{"compound": "orthorhombic SnS (tin monosulfide)", "space_group": "Pnma", "method": "DFT (LDA)", "calculated E_gap [eV]": 0.59, "lab value": "band gap 1.08 eV (orthorhombic, single crystal, 300 K, indirect, optical absorption)"}
{"compound": "InCl3 (indium(III) chloride)", "system": "2D form", "method": "PBE0@PBE", "calculated E_gap [eV]": 6.19}
{"compound": "rocksalt lead telluride", "method": "PBE0", "calculated E_gap [eV]": 1.51, "lab value": "band gap 0.26 eV"}
{"compound": "trigonal Mg2HgZn3S6", "space_group": "P3m1", "method": "HSE06@PBE", "calculated E_gap [eV]": 2.01}
{"compound": "K2TaNbSe6", "space_group": "P4/mmm", "method": "r2SCAN+rVV10", "calculated E_gap [eV]": 0.00}
{"compound": "orthorhombic ordered AlP0.25Sb0.75", "space_group": "Pmm2", "method": "GW (G0W0@PBE)", "calculated E_gap [eV]": 1.20}
{"compound": "trigonal GaAl2N3", "space_group": "P3m1", "system": "P3m1 ordering, 33% unlike pairs", "method": "HSE06@PBE", "calculated E_gap [eV]": 4.48, "lab value": "GaAl2N3 (alloy, P63mc): band gap 4.87 eV (film, optical transmittance and reflectance)"}
{"compound": "hexagonal Y2WN2O2", "space_group": "P-6m2", "system": "under an applied pressure of 2.5 GPa", "method": "DFT-HSE06", "calculated E_gap [eV]": 0.00}
{"compound": "tetragonal hafnium oxide", "method": "DFT-HSE06", "calculated E_gap [eV]": 6.39, "lab value": "HfO2 (phase not stated): band gap 5.68 eV"}
{"compound": "tetragonal CaSnPb2", "space_group": "P4/mmm", "method": "DFT (LDA)", "calculated E_gap [eV]": 0.00}
{"compound": "Ti4MoCAs4", "space_group": "P3m1", "method": "DFT-PBEsol", "calculated E_gap [eV]": 0.00}
{"compound": "tetragonal ZrTi2N3", "space_group": "I4/mmm", "system": "under uniaxial strain of -4.5% in the [100] direction", "method": "DFT (LDA)", "calculated E_gap [eV]": 0.00}